DFT results

We ran r2SCAN on WBi₂O₆ (Aea2) and found that its calculated band gap is 2.47 eV.

When Ti₆PrAs₇O₂₄ (P1) is calculated with HSE06 (remark: 4f levels left out), the calculated band gap is 3.34 eV.

When Ag₇MgP₈O₂₈ (C2) is calculated with HSE06, the calculated band gap is 1.99 eV.

When V₂Cd₂O₇ (C2/m) is calculated with HSE06, the calculated band gap is 3.95 eV.

We ran GW (G0W0@r2SCAN) on YDy₆Pr₁₇O₃₆ (P1) (remark: 4f levels left out) and found that its calculated band gap is 5.81 eV.

When V₂₄Al₇YO₇₂ (P-1) is calculated with HSE06, the calculated band gap is 3.93 eV.

We ran optB86b-vdW on ReTa₂S₆ (Cm) and found that its calculated band gap is 0.00 eV.

When InSmO3 (Pnma) is measured, the band gap is 4.12 eV (orthorhombic perovskite, ceramic, diffuse reflectance spectroscopy). We ran HSE06 on orthorhombic InSmO₃ (remark: 4f levels left out) and found that its calculated band gap is 4.25 eV.

In the lab, GaInS3 (P61) shows a band gap of 2.73 eV (imaging spectroscopic ellipsometry). When GaInS₃ (Cmc2₁) is calculated with an optimally tuned hybrid with spin-orbit coupling, the calculated band gap is 3.15 eV.

When CsSbSe2 (P-1) is calculated with DD-RSH-CAM with spin-orbit coupling, the calculated band gap is 2.74 eV.

In experiments on CuInSe0.5S1.5 (alloy, I-42d), the band gap is 1.33 eV (film, 295 K, optical transmission). We ran HSE06 on In₂Cu₂SeS₃ (C2) and found that its calculated band gap is 1.12 eV.

When SnTm₈Pb₁₅Sb₈O₄₈ (P1) is calculated with r2SCANh (remark: 4f levels left out), the calculated band gap is 3.55 eV.

We ran an optimally tuned hybrid with spin-orbit coupling on CsLaCdS3 (Cmcm) and found that its calculated band gap is 4.37 eV.

We ran r2SCAN on K2Si2O5 (C2/c) and found that its calculated band gap is 4.84 eV.

When SbB15Se16 (Cm) is calculated with DD-RSH-CAM with spin-orbit coupling, the calculated band gap is 1.38 eV.

We ran r2SCAN on YMnCo3B (P6/mmm) and found that its calculated band gap is 0.00 eV.